Computed values

crystal	space group	system	theory	calculated bandgap energy [eV]	observed
AlIn$_2$P$_2$N	P3m1	-	DFT (LDA)	0.00	-
wurtz-stannite Cu$_2$MgSiSe$_4$	-	[010] axis strained by +2.4%, remaining dimensions unchanged	TM	1.00	-
Sn$_2$PbMgS$_3$Se	Pm	-	DFT-PBEsol	0.00	-
TeSe$_2$	C2/m	-	r²SCAN+D3(BJ)	0.42	-
tin sesquioxide	R-3	(0001)-plane biaxial strain: +1.2%	ωB97X	7.41	-
strontium platinum tin silicide SrPtSn$_2$Si	I4mm	-	DFT-HSE06	0.00	-
niobium tin selenide NbSn$_3$Se$_8$	P2/m	-	HSE06+D3(BJ)	0.00	-
aluminum selenide Al$_2$Se$_5$	I4/m	-1% [100] uniaxial strain	rMGGAC	2.22	-
CdI2-type hafnium diselenide	-	(0001)-plane biaxial strain: -1.2%	r²SCAN0	1.89	unstrained HfSe2 (P-3m1): band gap = 1.1 eV
MgAu2Al	P4/mmm	-	HISS+SOC	0.00	-
cadmium zinc selenide Cd$_3$ZnSe$_4$	I-42m	-	DFT-HSE06	1.65	-
palladium tungsten selenide Pd$_3$WSe$_5$	R3	-	PBEsol+DMFT	0.00	-